First-principles data

## Cs3KBeBi2 [R3m]
PBEsol results
volume: 48 Å³ per atom

## cubic Rh3V [Pm-3m]
HSE06 results
volume: 13 Å³ per atom
experiment: volume = 13.55 Å³/atom (diffraction)

## tetragonal Mg5SeTe4 [I-4m2]
r2SCAN+D3(BJ) results
volume: 32 Å³ per atom

## AuAlS2 [I-42d]
PET-MAD-S 1.6 (machine-learned potential) results
volume: 21 Å³ per atom

## rhombohedral BIn4P5 [R3m]
r2SCAN results
volume: 23 Å³ per atom

## elpasolite Br6Cs2InNa
LDA results
volume: 32 Å³ per atom

## trigonal Mo2S5SeTi [P3m1]
GFN1-xTB (tight binding) results
remark: doubtful: it relaxed to a cell whose proportions differ from the given one's by over 8%
volume: 18 Å³ per atom

## tetragonal Ag4Cu2Ni [I4/mmm]
SevenNet-0 (machine-learned potential) results
volume: 17 Å³ per atom